Calculated properties

Task: estimate the PBEsol, harmonic, on the crystal relaxed again in that result for cubic InAs (F-43m, No. 216) (remark: without LO-TO splitting).
Answer: ω<sub>max</sub>(Γ) 209 cm^-1
In experiments on it, the highest zone-centre phonon is 217 cm⁻¹ (at room temperature, by Raman scattering).

Q: What does optB86b-vdW give for orthorhombic Sb<sub>2</sub>Se<sub>3</sub> (remark: without LO-TO splitting)?
A: The ω<sub>max</sub>(Γ) is 213 cm^-1.
In experiments on it, the highest zone-centre phonon is 213 cm⁻¹ (at 300 K, by Raman spectroscopy, on a single crystal).

Task: estimate the revPBE+D3 result for Bi2 Nb2 O9 Sr1 (Cmc2<sub>1</sub>, No. 36) (remark: without LO-TO splitting).
Answer: ω<sub>max</sub>(Γ) 864 cm^-1

Task: estimate the revPBE result for Ag2 O4 W1 (Pnn2, No. 34) (remark: without LO-TO splitting).
Answer: ω<sub>max</sub>(Γ) 864 cm^-1
In experiments on Ag2 O4 W1 (Fd-3m), the highest zone-centre phonon is 912 cm⁻¹ (powder, micro-Raman).

Q: What does revPBE+D3 give for orthorhombic Cs<sub>2</sub>SO<sub>4</sub> (remark: without LO-TO splitting)?
A: The ω<sub>max</sub>(Γ) is 1083 cm^-1.

Task: estimate the r²SCAN, harmonic result for BiCu3S3 (P212121) (remark: without LO-TO splitting).
Answer: ω<sub>max</sub>(Γ) 346 cm^-1
When BiCu3S3 (P212121) is measured, the highest zone-centre phonon is 331 cm⁻¹ (film, Raman).

Q: What does r²SCAN+D3 give for monoclinic ZnWO<sub>4</sub> (remark: without LO-TO splitting)?
A: The ω<sub>max</sub>(Γ) is 906 cm^-1.
When it is measured, the highest zone-centre phonon is 908 cm⁻¹ (wolframite, monoclinic, powder, 300 K, Raman scattering).

Task: estimate the revPBE+D3 result for Co2 O4 Zn1 (Fd-3m, No. 227) (remark: without LO-TO splitting).
Answer: ω<sub>max</sub>(Γ) 692 cm^-1
Experimentally, Co2 O4 Zn1 (spinel, Fd-3m) has a highest zone-centre phonon of 686.31 cm⁻¹ (A1g, highest Raman mode, cation-disordered electrodeposited film, Raman spectroscopy).